When MnB2 (P6/mmm) is measured, the ordered moment is 2.6 μB (powder, for Mn, neutron diffraction). When manganese diboride (P6/mmm) is calculated with DFT (PBE) (remark: not the ground state), the density of states N(E) averaged over approximately EF ± 0.2 eV is 0.303 states/eV per atom, the mean Fermi velocity ⟨vF⟩ is 5.072 10⁵ m/s, the spin polarization near the Fermi level is -0.11 % and the maximum local spin moment is 1.761 μ_B. We ran HSE06@PBE on InGa2As3 (C2221) and found that its calculated minimum direct energy gap is 0.801 eV. We ran TPSS on Hf3NbSe8 (hafnium niobium selenide) (C2/m) (remark: doubtful: it includes the strain energy of another functional's geometry) and found that its formation energy from the elements is -1.04 eV/atom. When SnSi5 (tin silicide) (P3m1) (biaxially strained by +2.4% in the (0001) plane, cell otherwise fixed) is calculated with DFT (r2SCAN), the total energy per atom referenced to zero strain is 15.82 meV/atom and the mean in-plane normal stress in the tension-positive convention is 4.485 GPa. We ran PET-OMat-S (machine-learned potential) on YGaN2 (yttrium gallium nitride) (P3m1) and found that its formation energy from the elements is -0.88 eV/atom. When Ge4N4OS (Cm) (-3% biaxial strain in the (001) plane, other dimensions held) is calculated with HSE06@PBE, the calculated minimum direct energy gap is 4.377 eV. As measured, Cu2CdSnS4 (I-42m) has a band gap of 1.38 eV (tetragonal). We ran PBEsol+D3 on stannite-type copper cadmium tin sulfide (remark: doubtful: the gap is so narrow that the bands may be crossed or inverted) and found that its calculated band gap Eg is 0.11 eV. When In2FBr (P4/mmm) is calculated with PET-MAD-S 1.6 (machine-learned potential), the stiffness matrix element C44 is 0.61 GPa. We ran DFT (PBEsol) on Pb4C3Ge (P-4m2) ((001) in-plane biaxial strain of +3%) and found that its lattice strain perpendicular to the (001) planes is -3.369 %. We ran DFT (r2SCAN) on V5B2Si (I4/mcm) (uniaxial strain ε = +1% along [110]) and found that its density of states N(E) averaged over approximately EF ± 0.4 eV is 0.434 states/eV per atom, its total energy per atom referenced to zero strain is 1.446 meV/atom and its axial stress under uniaxial loading (tensile positive) is 4.158 GPa. When intermetallic Fe2PtNi (Pmmm) (uniaxial strain ε = +2.4% along [010]) is calculated with DFT (PBEsol), the volume is 12.3 Å3/atom. When AgAl3 (C2/m) (-1.6% biaxial strain in the (001) plane) is calculated with DFT (PBEsol) (remark: doubtful: the k-mesh, or the interpolation on it, may be too coarse), the density of states N(E) averaged over approximately EF ± 0.2 eV is 0.324 states/eV per atom. Experimentally, unstrained SiC (3C, F-43m) has an electronic permittivity of 6.38 (infrared transmission). Experimentally, unstrained SiC (moissanite, P63mc) has a size of the birefringence of 0.043 (synthetic). Experimentally, unstrained SiC (β, F-43m) has a refractive index of 2.63 (at 589 nm). We ran DFT (PBEsol) on 3C-silicon carbide (F-43m) ((001) in-plane biaxial strain of -0.5%) and found that its min. optical phonon freq. at Γ (imag. as negative) is 791.6 cm⁻¹, its mean clamped-ion dielectric constant is 7.053, its n_avg (long-wavelength limit, mean over directions) is 2.656 and its signed birefringence (nε − nω) is 0.007. When In4YSb3N8 (P3m1) is calculated with DFT (PBEsol), the density of states N(E) averaged over approximately EF ± 0.4 eV is 0.162 states/eV per atom. We ran DFT (PBE) on thallium (P63/mmc) (remark: without LO-TO splitting) and found that its maximum zone-center phonon frequency (no LO-TO splitting) is 81 cm⁻¹. We ran PET-OMat-S (machine-learned potential) on ordered Ge0.125Si0.875 (P3m1) and found that its volume is 20.8 Å3/atom. We ran PBE+D3(BJ) on In3As2Sb (I-4m2) and found that its volume is 30.4 Å3/atom. When Li2NbBiO6 (lithium niobium bismuth oxide) (R3) (biaxially strained by -3% in the (0001) plane, cell otherwise fixed) is calculated with SevenNet-0 (machine-learned potential), the total energy per atom referenced to zero strain is 15.03 meV/atom and the mean in-plane normal stress in the tension-positive convention is -6.785 GPa. We ran DFT (PBEsol) on MgGa2GeN4 (I-4) and found that its lattice parameter along the a axis is 4.504 Å, its cell length c is 9.098 Å, its D_calc is 5.261 g/cm³, its mean NN distance is 1.919 Å, its shortest bond length from Ge to its first coordination sphere is 1.880 Å and its distance from germanium to the furthest atom in its first coordination sphere is 1.880 Å. When SbAlPAs (Cc) is calculated with PET-OMat-S (machine-learned potential) (remark: doubtful: it relaxed to a cell whose proportions differ from the given one's by over 8%), the volume is 24.2 Å3/atom. When HfW2Mo3N6 (P-3m1) (at 2 GPa) is calculated with DFT (PBEsol), the density of states N(E) averaged over approximately EF ± 0.4 eV is 0.389 states/eV per atom. We ran SevenNet-0+D3(BJ) (machine-learned potential) on CuAgCl2 (P-4m2) and found that its stiffness matrix element C11 is 50.67 GPa, its stiffness matrix element C12 is 33.08 GPa, its stiffness matrix element C13 is 48.53 GPa, its stiffness matrix element C33 is 66.23 GPa and its stiffness matrix element C44 is -2.09 GPa. We ran DFT (r2SCAN) on Tl6VO5 (thallium vanadium oxide) (I4mm) and found that its magnetization M is 0.00 Bohr magnetons per atom. We ran DFT (PBEsol) on ordered In0.6Al0.4As (Cm) ((001) in-plane biaxial strain of +1.5%) and found that its calculated band gap Eg is 0.34 eV. Measurements on BaTiO3 (Pm-3m) find a band gap of 3.41 eV (thermal gap from high-temperature equilibrium conductivity (above 600 C), conductivity minimum vs PO2). We ran DFT (PBE) on cubic BTO (input space group Pmmm, No. 47) and found that its calculated minimum direct energy gap is 1.897 eV. As measured, unstrained SrZn2N2 (P-3m1) has a band gap of 1.6 eV (powder). When SrZn2N2 (strontium zinc nitride) (P2/m) (uniaxial strain ε = -0.8% along [100]) is calculated with LAK, the calculated band gap Eg is 0.00 eV. When NbWMo2S8 (Imm2) is calculated with GFN1-xTB (tight binding) (remark: doubtful: it relaxed to a cell whose proportions differ from the given one's by over 8%; without LO-TO splitting), the maximum zone-center phonon frequency (no LO-TO splitting) is 407 cm⁻¹. We ran DFT (PBEsol) on rocksalt indium nitride and found that its modulus of rigidity (Hill average) is 105.8 GPa, its Hill-averaged Young's modulus is 265.8 GPa, its stiffness matrix element C11 is 291.9 GPa, its stiffness matrix element C12 is 126.6 GPa, its stiffness matrix element C44 is 124.8 GPa and its VRH Poisson's ratio is 0.256. We ran SevenNet-l3i5 (machine-learned potential) on intermetallic TiTaAl2 (Pmmm) (under 3 GPa) and found that its volume is 16.2 Å3/atom. As measured, Ni (Fm-3m) has a saturation moment per atom of 0.62 μB (ground state). We ran DFT (PBEsol) on Ni (Fm-3m) and found that its magnetization M is 0.60 Bohr magnetons per atom. We ran DFT (PBE) on V2CN (R-3m) and found that its volume is 8.9 Å3/atom. We ran vdW-DF on MoPF (P-6m2) and found that its formation energy from the elements is -0.69 eV/atom.